Computed values

Crystal, Space group, Case, Theory, Remark, Calculated E_gap [eV], experimental value
Nb2 Ru5 Ti3, P4/mmm, "(101) surface plane, 9.0 Å thin film", HSE06, -, 0.00, -
LaRhSb2, -, "(100) film, about 13 Å thick (on the ordered crystal's own axes), with Lu for the outermost La", PBEsol, -, 0.00, -
Ba2HfZrF12, C222, -, evGW0@r2SCAN, -, 11.28, -
Ag1 In1, -, "thin film exposing the (100) face, thickness ≈ 13 Å, indices referred to the ordered cell, Sn substituted for the outermost In", HSE12s, -, 0.00, -
Co1 Pt5, -, "thin film exposing the (110) face, slab thickness ca. 8 Å, Miller indices {100} in the underlying cubic lattice, Ir substitution at the outermost Co positions", HSE06, -, 0.00, -
Cd1 Cu2 Ge1 S1 Se3, Cm, "(010) surface plane, 4.0 Å thin film", r2SCAN+D3(BJ), -, 1.78, -
Li2O, Fm-3m, "(110) surface, 8.1 Å film", evGW0@r2SCAN, doubtful, 6.56, bulk Li2O (Fm-3m): band gap 8.0 eV (single crystal)
Ba1 Ge1 Pd2, P6_3/mmc, "(11-20) surface plane, 6.6 Å thin film", BLYP, -, 0.00, -
S3 Sn1 Te1 W1, Imm2, "(110) surface plane, 10.5 Å thin film", WC, -, 0.00, -
C8 Nb2 Sc2 Ti3 Zr1, C2/m, -, HSE06, -, 0.00, -
Si10 V1 W4, Fmmm, "(001) surface plane, 11.3 Å thin film", r2SCAN+SOC, -, 0.00, -
Cd1 Cu2 In2 Se5, Cm, -, HSE06, -, 0.58, -
Al2 Si1 Te1, I-42d, -, WC, -, 0.90, -
Ta2V3Mo, R-3m, -, HSE06, -, 0.00, -
Mo1 Nb2 V1, Fm-3m, "(110) surface plane, 6.7 Å thin film", HSE06, -, 0.00, -
Co2 Ge1 La1 N1, Cmcm, -, HSEsol, -, 0.00, -
Ag2 Se3 Sn1, Cmc2_1, "(010) surface plane, 7.3 Å thin film", HSE06, -, 1.63, "bulk Ag2 Se3 Sn1 (phase not stated): band gap 0.81 eV (293 K, photoelectric measurements)"
Cu4 Ni4 Rh1, I4/mmm, -, HSE06, -, 0.00, -
As2 Cu2 Sr1, P4/nmm, "(100) surface plane, 4.2 Å thin film", HSE06, -, 0.00, "bulk As2 Cu2 Sr1 (I4/mmm): band gap 0 eV (metallic, no gap)"
Ag2 Pt3, R-3m, "(10-11) surface plane, 4.8 Å thin film", HSE06, -, 0.00, -
Mo1 O4 Ta1, Cmmm, "(100) surface plane, 6.9 Å thin film", HSE06, -, 0.00, -
C1 Ga1 V3, Cmcm, -, SCAN, -, 0.00, -
Ba2Pt2In, C2/c, "(010) surface, 9.3 Å film", HISS, -, 0.00, -
La1 Ni1 Rh1 Si2, P4/nmm, "(100) surface plane, 6.1 Å thin film", PBEsol, -, 0.00, -
Zr3RhCo2Ga3, -, "(10-10) film, about 12 Å thick (on the ordered crystal's own axes), with Fe for the outermost Co", HSE06, -, 0.00, -
chalcopyrite zinc germanium nitride, -, "(110) surface plane, 8.0 Å thin film", PBEsol, -, 1.31, "bulk ZnGeN2 (Pna21): band gap 3.2 eV (powder, diffuse reflectance at room temperature)"
PbO2 (lead(IV) oxide), Pnma, "(100) surface plane, 8.1 Å thin film", HSE06, -, 0.79, "bulk PbO2 (β, P42/mnm): optical gap 1.7 eV"
Ni1 Sn3, P6_3/m, "(10-10) surface plane, 12.2 Å thin film", HSE06, -, 0.00, -
Cu2O3 (dicopper trioxide), Fdd2, "(010) surface plane, 8.9 Å thin film", HSE06, -, 1.46, -
Au1 Ni3 Sb1 Sn2, P1, -, PBEsol, -, 0.00, -
Ge5 Si3, Amm2, -, PBE0, "doubtful: the run may have ended in a false, metastable or unconverged electronic or spin state", 0.00, -
FeSO4 (iron(II) sulfate), Pmn2_1, "(100) surface plane, 8.9 Å thin film", GAM, not the ground state, 0.22, -